Computed values

Crystal, Space group, Case, experiment, Method, Remark, Result
Ca2TiMoO6, P4/mmm, -, -, DFT-PBEsol, -, atomic volume 11.7 A^3/atom
W2Mo, P-3m1, +3% biaxial strain in the (0001) plane, -, PET-MAD-S 1.6 (machine-learned potential), -, strain energy 34.63 meV per atom; mean biaxial stress (tension positive) 11.57 GPa
Pd3Ni5Si8, Cm, -1.5% uniaxial strain along [001], -, DFT-PBEsol, -, mean density of states in a window of roughly ±0.4 eV centred on E_F 0.287 states/eV per atom
ordered CdSe0.25Te0.75, P3m1, -, -, Stillinger-Weber (force field), -, atomic volume 32.3 A^3/atom
ScSbSe2Te, -, sheet, -, PET-OMat-S (machine-learned potential), without LO-TO splitting, maximum zone-center phonon frequency (no LO-TO splitting) 251 cm-1
In2SiO5, Pnma, -, -, DFT-PBE, -, atomic volume 13.8 A^3/atom
ZrWO5, I4mm, -, -, MACE-MPA-0 (machine-learned potential), -, atomic volume 20.1 A^3/atom
Rb2PtI6, Fm-3m, -, a = 11.217 Å (diffraction), DFT (r2SCAN), -, unit-cell parameter a 11.38 Å; mass per unit volume 5.089 g cm⁻³; ⟨d_NN⟩ 2.989 Å; smallest first-neighbour distance of rubidium 4.024 Å; longest center-to-vertex distance in the Rb coordination polyhedron 4.024 Å
Ag3Cu5O4, Cm, -1.5% biaxial strain in the (001) plane, -, DFT-PBEsol, -, atomic volume 14.0 A^3/atom
rhombohedral FeF3, R-3c, -, -, DFT-PBE, not the ground state, computed bandgap energy 0.26 eV
Ge2BiInTe5, R3m, at 3 GPa, -, DFT (LDA), -, atomic volume 27.3 A^3/atom
CuCrTiSe4, Ima2, -, -, MACE-MPA-0 (machine-learned potential), doubtful, compression modulus 67 GPa
Sr2TiSnO6, Fm-3m, -, -, DFT-PBEsol, doubtful, hole effective mass m_h* harmonically averaged over directions 1.090 m₀
W2MoReS8, Pmm2, -, -, DFT (LDA), -, mean density of states in a window of roughly ±0.4 eV centred on E_F 0.229 states/eV per atom
Hf2Ti2C3N, R3m, -0.8% uniaxial strain along [1-100], -, PET-OMAD-S (machine-learned potential), -, strain energy 0.916 meV per atom; longitudinal stress in uniaxial tension (+) or compression (−) -3.326 GPa
Ag2CuGe, P3m1, at 5 GPa, -, DFT (LDA), "doubtful: the k-mesh, or the interpolation on it, may be too coarse", mean density of states in a window of roughly ±0.2 eV centred on E_F 0.329 states/eV per atom; mean Fermi velocity ⟨v_F⟩ 9.039 10⁵ m/s
In8SeSTe6, Cmm2, at 3 GPa, -, DFT (r2SCAN), -, unit-cell parameter a 6.971 Å; b 11.54 Å; unit cell dimension c 11.47 Å; mass per unit volume 6.462 g cm⁻³; ⟨d_NN⟩ 2.868 Å; smallest first-neighbour distance of tellurium 2.799 Å
HgP2Cr2O8, Fddd, -, -, PBE+U, -, atomic volume 12.9 A^3/atom
Sb2GaAs3, I-4m2, on the lattice of In2GaAs3, -, DFT (LDA), -, ⟨d_NN⟩ 2.508 Å; mean distance between the antimony site and the 4 closest atoms 2.659 Å
NaCuSe, P4/nmm, -1% uniaxial strain along [110], -, DFT (LDA), -, lowest ω_opt(Γ) (< 0 if imaginary) 60.04 cm-1
CaAg2GeO4, I-42m, +0.8% uniaxial strain along [100], -, DFT-PBEsol, -, electron band mass 0.22 m₀
ordered ZnSe0.5Te0.5, R3m, -, -, PBE+D3(BJ), -, atomic volume 25.4 A^3/atom
Y2Sc3GaN6, C2/m, -, -, PET-OMAD-S+D3(BJ) (machine-learned potential), without LO-TO splitting, maximum zone-center phonon frequency (no LO-TO splitting) 638 cm-1
ordered InP0.75As0.25, Amm2, -, -, WC, doubtful: it includes the strain energy of another functional's geometry, ΔE_f -0.19 eV atom⁻¹
Sr2HfPbO6, Fm-3m, -, -, PBE0@PBE, -, computed bandgap energy 5.01 eV
PbSn4Se5, I4/mmm, "+2.25% uniaxial strain along [100], other dimensions held", -, PET-OMAD-S (machine-learned potential), -, strain energy 3.173 meV per atom; longitudinal stress in uniaxial tension (+) or compression (−) 1.622 GPa
ordered Mo0.75W0.25S2, Imm2, +1.5% biaxial strain in the (010) plane, -, GFN1-xTB (tight binding), doubtful: it relaxed to a cell whose proportions differ from the given one's by over 8%, hole effective mass m_h* harmonically averaged over directions 0.882 m₀; strain energy 4.815 meV per atom; mean biaxial stress (tension positive) 2.864 GPa
ordered Hf0.75Zr0.25N, Pm-3m, -, -, PET-OMat-S (machine-learned potential), -, ΔE_f -1.81 eV atom⁻¹
Hg2AsBr, P3m1, on the lattice of Cd2AsBr, -, RPBE+D3, -, mean density of states in a window of roughly ±0.2 eV centred on E_F 0.141 states/eV per atom
zinc-blende SiGe, F-43m, +1% biaxial strain in the (001) plane, "Si0.5Ge0.5 (diamond-type random alloy, Fd-3m): highest zone-centre phonon 490 cm⁻¹ (film, 300 K, Raman scattering)", MACE-MPA-0 (machine-learned potential), without LO-TO splitting, maximum zone-center phonon frequency (no LO-TO splitting) 310 cm-1
CsLu2CAs, P4mm, -, -, DFT-PBEsol, -, electron band mass 1.64 m₀
Ag, -, at 2.5 GPa, Ag (Fm-3m) at ambient pressure: volume 16.87 Å³/atom (diffraction), vdW-DF, -, atomic volume 18.6 A^3/atom